First-principles data

compound; space group; case; theory; remark; result; experiment
Sr3Ru4Sn4; I-42m; -; r2SCAN; -; "cell length a 8.118 Å; c-axis length 8.118 Å"; -
Ga3In2Sb5; No. 22; Hg_Ga (site 2 of 2), on 1 of 9 sublattice sites; r2SCAN; -; "cell length a 6.320 Å; lattice parameter b 6.327 Å; c-axis length 31.62 Å; mean distance between the dopant and its 4 nearest neighbours 2.780 Å; ΔV_atom/V_atom 0.941 %"; -
Ti5RuAlC3; R3m; N substituting for C (site 3 of 3), 1 in 12; r2SCAN; -; "cell length a 3.034 Å; c-axis length 47.25 Å; mean distance between the dopant and its 6 nearest neighbours 2.102 Å; ΔV_atom/V_atom -0.490 %"; -
CuPS; No. 62; -; r2SCAN; -; "cell length a 11.08 Å; lattice parameter b 3.547 Å; c-axis length 5.282 Å"; -
Ga5Ge; No. 65; -; r2SCAN; -; "cell length a 4.788 Å; lattice parameter b 11.75 Å; c-axis length 3.872 Å; calculated density 6.422 g cm⁻³; average nearest-neighbor distance 2.752 Å; minimum interatomic distance 2.749 Å"; -
A15 trichromium silicide; -; Hf_Cr, on 1 of 24 sublattice sites; r2SCAN; -; "cell length a 4.520 Å; mean distance between the dopant and its 14 nearest neighbours 2.682 Å; ΔV_atom/V_atom 2.715 %"; -
Pt2Al3; P-3m1; -; r2SCAN; -; "cell length a 4.207 Å; c-axis length 5.194 Å"; a = 4.209 Å (hexagonal)
Sr3LaTa2Fe2O12; P1; F substituting for O (site 3 of 12), 4.17% F; r2SCAN; -; "cell length a 5.676 Å; lattice parameter b 5.668 Å; c-axis length 7.958 Å; mean distance between the dopant and its 2 nearest neighbours 2.169 Å; ΔV_atom/V_atom 1.034 %"; -
Mo3SSe7W; No. 156; -; r2SCAN+rVV10; -; "cell length a 3.287 Å; c-axis length 26.05 Å"; -
C3Nb2Ta3Ti; No. 156; Mo_Ta (site 1 of 3), on 1 of 12 sublattice sites; r2SCAN; -; "cell length a 3.102 Å; c-axis length 14.81 Å; mean distance between the dopant and its 3 nearest neighbours 2.151 Å; ΔV_atom/V_atom -0.477 %"; -
GaPd2Y2; No. 127; -; r2SCAN; -; "cell length a 7.541 Å; c-axis length 3.689 Å; calculated density 7.288 g cm⁻³; average nearest-neighbor distance 2.795 Å; minimum interatomic distance 2.736 Å"; -
CaRh3Ga2; P6/mmm; -; r2SCAN; -; "cell length a 5.594 Å; c-axis length 3.783 Å"; -
CdClI; -; F_Cl in a sheet, on 1 of 12 sublattice sites; HSE06; -; "cell length a 4.130 Å; lattice parameter b 6.928 Å; distance between the outermost atomic planes 3.704 Å; mean distance between the dopant and its 3 nearest neighbours 2.325 Å; ΔA_atom/A_atom -0.962 %"; -
monoclinic gadolinium niobate; -; Mg_Nb, on 1 of 4 sublattice sites; PBEsol; -; "cell length a 7.017 Å; lattice parameter b 10.94 Å; c-axis length 5.126 Å; mean distance between the dopant and its 4 nearest neighbours 2.022 Å; ΔV_atom/V_atom -0.541 %"; -
Mg2OSc6; No. 225; -; r2SCAN; -; "cell length a 9.097 Å; calculated density 2.950 g cm⁻³; average nearest-neighbor distance 2.448 Å; minimum interatomic distance 2.228 Å"; -
Rh2Y3; No. 148; -; r2SCAN; -; "cell length a 8.592 Å; c-axis length 16.43 Å"; -
Fe3TaV2; No. 123; -; r2SCAN; -; "cell length a 2.810 Å; c-axis length 9.336 Å; calculated density 10.14 g cm⁻³; average nearest-neighbor distance 2.441 Å; minimum interatomic distance 2.348 Å"; -
tungsten diarsenide; No. 12; Ta_W, 25% Ta substitution; r2SCAN; -; "cell length a 9.156 Å; lattice parameter b 3.380 Å; c-axis length 7.694 Å; mean distance between the dopant and its 11 nearest neighbours 2.831 Å; ΔV_atom/V_atom 1.670 %"; -
Co2FeGa; No. 225; -; r2SCAN; -; "cell length a 5.668 Å; calculated density 8.879 g cm⁻³; average nearest-neighbor distance 2.454 Å; mean bond length at the Ga site for 8-fold coordination 2.454 Å"; a = 5.737 Å
L11-ordered AuCu; -; Ni_Au, on 1 of 16 sublattice sites; r2SCAN; -; "cell length a 2.832 Å; c-axis length 12.61 Å; mean distance between the dopant and its 12 nearest neighbours 2.669 Å; ΔV_atom/V_atom -1.558 %"; -
C2SZr3; No. 194; N_C, on 1 of 16 sublattice sites; r2SCAN; -; "cell length a 3.408 Å; c-axis length 17.53 Å; mean distance between the dopant and its 6 nearest neighbours 2.341 Å; ΔV_atom/V_atom -0.298 %"; -
AgBS2; No. 161; As_S (4-fold site), on 1 of 12 sublattice sites; r2SCAN; -; "cell length a 15.65 Å; c-axis length 7.168 Å; mean distance between the dopant and the closest atom 2.000 Å; ΔV_atom/V_atom -0.289 %"; -
RhSn2; Fm-3m; Al substituting for Sn, 1 in 16; r2SCAN; -; "cell length a 6.319 Å; mean distance between the dopant and its 4 nearest neighbours 2.682 Å; ΔV_atom/V_atom -1.297 %"; -
CuFePt6; No. 225; -; r2SCAN; not the ground state; cell length a 7.749 Å; -